BaLaNO (space group R3m, #160), (11$\bar{2}$0) slab, 5.7 Å film
functional: HISS
calculated minimum vertical band gap: 1.747 eV

In5Ga2As2Sb5 (space group R3m)
functional: TM
N(E) within ~0.4 eV of E$_{F}$: 0.060 states/eV per atom

YbRu$_{2}$Ge$_{2}$ (space group I4/mmm, #139), (100) slab, 8.4 Å film
functional: MACE-MPA-0 (machine-learned potential)
E$_{surf}$: 1.63 J m⁻²

YAuAgAl (space group F$\bar{4}$3m, #216), (110) slab, 4.8 Å film
functional: DFT (PBEsol)
E$_{surf}$: 1.11 J m⁻²

ordered HgAl$_{1.5}$Ga$_{0.5}$Se$_{2}$Te$_{2}$ (space group C2, #5)
functional: hybrid DFT (HSE06)
mixing energy relative to HgGa$_{2}$Se$_{2}$Te$_{2}$ and HgAl$_{2}$Se$_{2}$Te$_{2}$ in the C2 structure: 0.376 meV atom⁻¹

Rb$_{2}$NaMnF$_{6}$, film with its surfaces parallel to the (100) planes, about 12 Å thick, with Cl for the outermost F
functional: HSE12
ionization potential (IP): 6.86 eV

Tl$_{2}$MnSnTe$_{4}$ (space group I$\bar{4}$2m, #121), (100) slab, 8.4 Å film
functional: HISS
remark: not the ground state
total magnetic moment per atom: 0.62 μB per atom

Au$_{7}$InSn$_{2}$Sb$_{2}$ (space group Fmmm, #69), silver-on-gold substitution (Ag$_{\mathrm{Au}}$) (6-fold site), 1 in 14
functional: r2SCAN+SOC
remark: doubtful: it includes the strain energy of another functional's geometry
substitutional energy: 0.59 eV

MgBeZn$_{2}$Te$_{4}$ (space group P3m1, #156), (11$\bar{2}$0) slab, 6.4 Å film
functional: hybrid DFT (HSE06)
ionization potential (IP): 6.05 eV

CoAg$_{3}$Cu$_{2}$ (space group C2/m, #12), (100) slab, 16.4 Å film
functional: DFT (PBEsol)
total magnetic moment per atom: 0.26 μB per atom

Cu$_{2}$CdSiS$_{2}$Te$_{2}$ (space group Fmm2, #42)
functional: PET-OMAD-S+D3(BJ) (machine-learned potential)
average volume per atom: 21.9 Å³/atom

TiRhP (space group P31m, #157), arsenic-on-phosphorus substitution (As$_{\mathrm{P}}$) (next to 6 Rh and 3 Ti), 1 in 9
functional: DFT (PBEsol)
substitutional energy: 1.01 eV

Ba$_{4}$As (space group Pm$\bar{3}$m, #221), germanium-on-arsenic substitution (Ge$_{\mathrm{As}}$), 12.5% Ge
functional: rev-vdW-DF2
N(E) within ~0.4 eV of E$_{F}$: 1.157 states/eV per atom

Mn$_{3}$Au$_{4}$ (space group I4/mmm, #139), vanadium-on-manganese substitution (14-fold site), 1 in 15
functional: mBEEF
remark: not the ground state
N(E) within ~0.4 eV of E$_{F}$: 0.509 states/eV per atom
degree of spin polarisation around E$_{F}$: -35.21 %
M$_{tot}$ per cell: 60.47 Bohr magnetons
largest atomic spin magnetic moment: 4.117 Bohr magnetons

Co$_{2}$Ni$_{3}$ (space group R$\bar{3}$m, #166), (0001) slab, 10.0 Å film
functional: DFT (PBEsol)
total magnetic moment per atom: 1.10 μB per atom

Ca$_{2}$Pd (space group P$\bar{6}$2m, #189), (10$\bar{1}$0) slab, 6.8 Å film
functional: hybrid DFT (HSE06)
remark: doubtful: this k-mesh is coarse for a metal
EA: 2.81 eV

Hf3Ta4NbC8 (space group P2/m), neutral C vacancy (next to 3 Hf and 3 Ta), 32-atom cell, from the pure elements
functional: hybrid DFT (HSE06)
remark: doubtful: it includes the strain energy of another functional's geometry
energy of formation: 1.28 eV

Ni6V6O19Cl2 (space group P1), far pair
functional: DFT (r2SCAN)
remark: doubtful
M$_{tot}$ per cell: 12 Bohr magnetons
largest atomic spin magnetic moment: 1.667 Bohr magnetons

antiferroelectric sodium cyanide, (001) slab, 19.4 Å film
functional: PET-MAD-S 1.6 (machine-learned potential)
E$_{surf}$: 0.52 J m⁻²

ScZrZn2 (space group Fm-3m), (110) surface, 9.3 Å film
functional: DFT (PBEsol)
E$_{surf}$: 1.63 J m⁻²

MgVI$_{4}$ (space group P2/m, #10)
functional: rVV10
total magnetic moment per atom: 0.50 μB per atom

Rb4Cl3Br (space group I4/mmm), Ba substituting for Rb (next to 2 Br and 4 Cl), 1 in 16
functional: RS-DDH
largest atomic spin magnetic moment: 0.021 Bohr magnetons

AlH3 (space group Cmcm), neutral H vacancy (site 4 of 4), 72-atom cell
functional: DFT (PBEsol)
mean outward displacement of first-shell atoms from the defect site: -0.053 Å
maximum host-atom displacement: 0.108 Å

MgH4O2At2 (space group C2/m), neutral At vacancy, 36-atom cell
functional: r2SCAN+rVV10
M$_{tot}$ per cell: 0.998 Bohr magnetons
largest atomic spin magnetic moment: 0.091 Bohr magnetons

YRhAl$_{5}$ (space group P4/mmm, #123), cadmium-on-aluminum substitution (Cd$_{\mathrm{Al}}$) (12-fold site), 5% Cd
functional: hybrid DFT (HSE06)
N(E) within ~0.4 eV of E$_{F}$: 0.217 states/eV per atom

Sc$_{3}$Fe$_{2}$Co$_{7}$ (space group R$\bar{3}$m, #166), osmium-on-iron substitution (Os$_{\mathrm{Fe}}$), 1 in 6
functional: DFT (r2SCAN)
N(E) within ~0.4 eV of E$_{F}$: 0.799 states/eV per atom
degree of spin polarisation around E$_{F}$: -54.42 %
M$_{tot}$ per cell: 39.34 Bohr magnetons
largest atomic spin magnetic moment: 2.713 Bohr magnetons

ordered Sn$_{0.8}$Ge$_{0.2}$Se$_{2}$ (space group P$\bar{3}$m1, #164), vanadium-on-tin substitution (site 2 of 2), 1 in 12
functional: r2SCAN+D3(BJ)
substitutional energy: -0.49 eV

TiCr2AlC2 (space group P63/mmc), B substituting for C, 1 in 16
functional: PBEsol+DMFT
largest long-lived d-shell local moment in the paramagnetic state: 0.824 Bohr magnetons
maximum instantaneous local moment of a d shell: 2.086 Bohr magnetons

In2Bi2S2SeTe3 (space group Imm2)
functional: DFT (r2SCAN)
N(E) within ~0.4 eV of E$_{F}$: 0.422 states/eV per atom

YNi$_{4}$Ga$_{6}$ (space group P$\bar{6}$m2, #187), neutral nickel antisite on the gallium site (Ni$_{\mathrm{Ga}}$) (12-fold site), 33-atom cell
functional: DFT (r2SCAN)
mean outward displacement of first-shell atoms from the defect site: -0.044 Å
maximum host-atom displacement: 0.108 Å

orthorhombic nickel germanide
functional: DFT (r2SCAN)
average volume per atom: 13.3 Å³/atom
measured: volume 13.40 Å³/atom (diffraction)

Pd$_{4}$Al$_{7}$Co (space group Immm, #71), close pair
functional: DFT (PBEsol)
remark: doubtful
energy change ΔE on forming the pair from isolated defects: 0.101 eV